Simulation summary

| Compound | Space group | System | Functional | Remark | Volume per atom [Å3/atom] | experimental value |
|---|---|---|---|---|---|---|
| Ta2LaNaO6 | P4/mmm | - | PBEsol | - | 12.8 | - |
| 3C-SiC | F-43m | - | LDA | - | 10.1 | volume = 10.35 Å³/atom (diffraction) |
| AlGa2YN4 | Cm | - | PBE | - | 13.1 | - |
| SnCu2Ag | Amm2 | (100) plane strained biaxially by -1.5% | PBEsol | - | 15.2 | - |
| GaAlAsSb | R3m | -2% biaxial strain in the (0001) plane | PBE | - | 26.2 | - |
| Cd2BaP2 | P-3m1 | (0001) plane strained biaxially by -0.8% | LDA | - | 23.7 | - |
| NiFeMn2 | P4/mmm | -0.75% strain applied along the [110] axis | MACE-MPA-0 (machine-learned potential) | - | 12.0 | - |
| Cs3HI2 | P4/mmm | - | PBE+D3 | - | 58.0 | - |
| SnBrI | P3m1 | - | LDA | - | 34.4 | - |
| RuHfBa2O6 | P4/mmm | (001) plane strained biaxially by -1.6% | PBEsol | not the ground state; doubtful | 13.2 | - |
| ZrTiO4 (zirconium titanate) | P-4m2 | - | PBE | - | 10.9 | - |
| PbAgAuPd | R-3m | P = 5 GPa | PBE | - | 18.6 | - |
| CdNi4Ce | F-43m | +1.5% strain applied along the [001] axis | PET-OMat-S (machine-learned potential) | - | 14.8 | unstrained CdNi4Ce (F-43m): volume = 14.72 Å³/atom (diffraction) |
| CuGeAl2S5 | P3m1 | - | rev-vdW-DF2 | - | 17.6 | - |
| MoWS4 | P-6m2 | - | PBE+D3(BJ) | - | 17.3 | - |
| TiHf2C3 | P-3m1 | (0001) plane strained biaxially by -1.5% | PBE | - | 11.5 | - |
| CsH2SbO4 | P21 | (001) plane strained biaxially by -0.75% | MACE-MPA-0 (machine-learned potential) | - | 18.5 | - |
| wurtzite mercury(II) selenide | - | - | PET-OMAD-S (machine-learned potential) | - | 28.8 | HgSe (F-43m): volume = 28.07 Å³/atom (diffraction) |
| ZnAlInO4 | R3m | (0001) plane strained biaxially by +2% | PBE | - | 11.9 | - |
| tellurium-I | - | - | PBEsol | - | 31.7 | volume = 33.77 Å³/atom (diffraction) |
| TlNaSb2Se4 | C2/m | +2% strain applied along the [001] axis | PBEsol | - | 26.7 | - |
| GaScN2 | P4/mmm | -0.8% strain applied along the [100] axis | PET-OMAD-S (machine-learned potential) | - | 10.4 | - |
| Ni2Co2RuSi10 | I4mm | P = 12 GPa | revTPSS | - | 12.3 | - |
| GaAl3Sb4 | Cc | - | r2SCAN | - | 29.4 | - |